Simulation summary

* GaAlNP [R3m], +0.5% (0001) biaxial strain: GGA-PBEsol volume 15.6 Å³ per atom
* TiN [P-6m2]: GGA-PBEsol volume 9.6 Å³ per atom; vs measured: TiN (Fm-3m): volume 9.49 Å³/atom (diffraction)
* Pt2In2B [Immm]: r2SCAN+SOC (remark: doubtful: it includes the strain energy of another functional's geometry) formation energy -0.22 eV per atom
* Ba2CaTaO6 [C2/m]: r2SCAN+D3(BJ)-ATM formation energy -3.10 eV per atom
* fcc Ir, uniaxial ε_[111] = -2.25%, ε⊥ = 0: MGGAC density of states within about 0.2 eV of the Fermi level 0.864 states/eV per atom, mean Fermi velocity 8.161 10⁵ m/s, Drude plasma energy (mean over directions) 10.80 eV, Drude plasma energy (in the basal plane) 10.79 eV, Drude plasma energy (along c) 10.84 eV, resistivity times mean free path, ρλ (mean over directions) 3.747 10⁻¹⁶ Ω m²; vs measured: Ir (Fm-3m): product of resistivity and mean free path 3.8 10⁻¹⁶ Ω m² (film, 295 K, by Fuchs' model, Fuchs-Sondheimer fit of resistivity against thickness)
* BeCdO2 [I-42d], pressurized to 4.5 GPa: GGA-PBEsol volume 10.1 Å³ per atom
* V3Ag2 [I4/mmm]: vdW-DF3-opt1 density of states within about 0.2 eV of the Fermi level 0.762 states/eV per atom
* CuAgIn [Cc]: HISS volume 17.5 Å³ per atom
* ordered ZnS0.2Se0.8 [R3m], +2.4% (11-20) biaxial strain: GGA-PBEsol lowest optical phonon at the zone centre (negative if imaginary) 38.21 cm⁻¹
* CaIn2SnO6 [R3], +0.75% (10-10) biaxial strain: DFT-LDA calculated smallest direct gap 1.779 eV
* PtAlPb [F-43m]: PET-OMAD-S (machine-learned potential) volume 20.9 Å³ per atom
* TiVP [Pmmn]: rVV10 (remark: doubtful: it includes the strain energy of another functional's geometry) formation energy -0.93 eV per atom
* PdSiTe [F-43m]: HISS+SOC volume 21.0 Å³ per atom
* hcp Au [P63/mmc], uniaxial [11-20] strain of +1%: DFT-LDA density of states within about 0.2 eV of the Fermi level 0.294 states/eV per atom, mean Fermi velocity 12.95 10⁵ m/s
* LiInSSe [I212121]: SCAN+rVV10 calculated smallest direct gap 2.371 eV
* 1T-NbSe2 [P-3m1], uniaxial [1-100] strain of +0.75%: HSE06+D3(BJ) calculated band gap 0.00 eV; vs measured: unstrained NbSe2 (trigonal prismatic polymorph): band gap 0 eV (a metal, no gap)
* Ta2ZrWC2 [P3m1]: MS-B86bl formation energy -0.46 eV per atom
* La2Se2HF [P-6m2]: GGA-PBEsol formation energy -2.29 eV per atom
* ordered Ge0.25Si0.75 [R-3], uniaxial [0001] strain of +0.5%: Tersoff (force field) volume 19.0 Å³ per atom
* NiCoAl [Cmcm]: r²SCAN formation energy -0.41 eV per atom
* Ta2Zr2VN5 [P-6m2]: PBEsol+DMFT largest lasting moment of a d shell in the paramagnet 0.127 μB, largest instantaneous moment of a d shell 1.698 μB, mass enhancement of the quasiparticles 1.039
* RhPd [P4/mmm]: GGA-PBEsol volume 14.0 Å³ per atom
* TiZr2V [F-43m], using the TiNb2V cell parameters: HSE density of states within about 0.2 eV of the Fermi level 1.302 states/eV per atom, mean Fermi velocity 3.777 10⁵ m/s
* Ba4PI4Br [C2/m], -0.8% (100) biaxial strain: revPBE0 calculated band gap 3.15 eV
* InAlAsBi [Pmmn]: r²SCAN (remark: doubtful: the cells may differ in a second way, such as a distortion that only some of them made, so their differences needn't come from the stated change) density of states within about 0.2 eV of the Fermi level 0.308 states/eV per atom
* ordered ZnS0.5Se0.5 [R3m]: GGA-PBEsol lowest optical phonon at the zone centre (negative if imaginary) 61.41 cm⁻¹, mean lattice thermal conductivity at 300 K 16.98 W/(m K), lattice thermal conductivity across the c axis at 300 K 17.29 W/(m K), lattice thermal conductivity along the c axis at 300 K 16.37 W/(m K), mean lattice thermal conductivity at 300 K with a single isotope of each element 17.79 W/(m K)
* NiAs-type MgTe [P63/mmc]: B1WC calculated smallest direct gap 2.765 eV; vs measured: MgTe (F-43m): band gap 3.6 eV
* ordered Cu2ZnSnSe3.5S0.5 [P1]: GGA-PBEsol transverse speed of sound in a polycrystal 2.135 km/s, elastic Debye temperature 253.5 K
* ferroelectric LiTaO3 [R3c], uniaxial ε_[0001] = +3%, ε⊥ = 0: MS1 energy relative to the unstrained cell 7.233 meV/atom, uniaxial stress, positive in tension 7.732 GPa
* KBC [P-6m2]: PET-OMat-S (machine-learned potential) formation energy 0.24 eV per atom
* CoSi [P63/mmc]: r²SCAN volume 12.1 Å³ per atom
* Mo4IrPt3 [Amm2]: HSE volume 14.8 Å³ per atom